Computed values

According to HSE06, Ca2 Rh1 [Pnma] has a calculated band gap of 0.00 eV.
According to SCC-DFTB+LJ (tight binding), C9H5N [P-1] (-0.75% biaxial strain in the (001) plane) has a calculated band gap of 3.72 eV.
At the PBEsol level, Hg2Be3Se3Te2 [Cm] shows a calculated band gap of 0.47 eV.
At the HSE06 level, merenskyite (PdTe2) (+1.5% biaxial strain in the (10-10) plane) shows a calculated band gap of 0.00 eV. As measured, unstrained PdTe2 (P-3m1) has a band gap of 0 eV (a metal, no gap).
At the r2SCAN level, Au2 Cr1 [Pnma] (remark: not the ground state) shows a calculated band gap of 0.00 eV.
At the evGW0@r²SCAN level, C2 Cs1 Cu1 [P4_2/mmc] shows a calculated band gap of 3.02 eV.
According to HSE06, Al1 Lu2 O6 Y1 [R-3] (on the lattice of La2YAlO6) has a calculated band gap of 5.29 eV.
At the PBEsol level, tetragonal CaTiO3 perovskite (-1.5% biaxial strain in the (001) plane) shows a calculated band gap of 2.37 eV. In the lab, unstrained CaTiO3 (Pnma) shows a band gap of 3.5 eV (powder).
According to LDA, MnBGe [P21/m] (on the lattice of MnBSi) has a calculated band gap of 0.00 eV.
According to r²SCAN+rVV10, Ag1 Au4 Cd2 In6 Y4 Zn1 [Imm2] has a calculated band gap of 0.00 eV.
At the r²SCAN0 level, stannite Cu2HgSiTe4 [I-42m] (at 3 GPa) (remark: doubtful: the k-points may have missed a band edge, or a crossing of bands) shows a calculated band gap of 1.76 eV.
According to MGGAC, Cl1 Ge1 H2 I1 [Pna2_1] (at 8 GPa) has a calculated band gap of 4.11 eV.